{"formula": "Zr3W2N5", "sg": "P-6m2", "xc": "PET-OMat-S (machine-learned potential)", "average volume per atom [Å3/atom]": 11.5}
{"formula": "Sr4GeTeSe4", "sg": "I4/m", "xc": "PBEsol", "average volume per atom [Å3/atom]": 29.5}
{"formula": "RbNaZnS2", "sg": "C2/c", "xc": "r2SCAN", "average volume per atom [Å3/atom]": 25.4}
{"formula": "WIrO4", "sg": "Cmmm", "case": "+0.5% biaxial strain in the (100) plane", "xc": "PBEsol", "average volume per atom [Å3/atom]": 11.1}
{"formula": "vacancy-ordered double perovskite Rb2PtCl6", "sg": "Fm-3m", "xc": "PBEsol", "average volume per atom [Å3/atom]": 26.9, "measured": "volume = 26.81 Å³/atom (diffraction)"}
{"formula": "CaV7O12", "sg": "Im-3", "xc": "SevenNet-0 (machine-learned potential)", "average volume per atom [Å3/atom]": 10.9}
{"formula": "YRu3B2", "sg": "P6/mmm", "xc": "r2SCAN+SOC", "average volume per atom [Å3/atom]": 13.1, "measured": "volume = 13.13 Å³/atom (diffraction)"}
{"formula": "Cu5Mo", "sg": "P-62m", "xc": "SevenNet-l3i5 (machine-learned potential)", "average volume per atom [Å3/atom]": 12.6}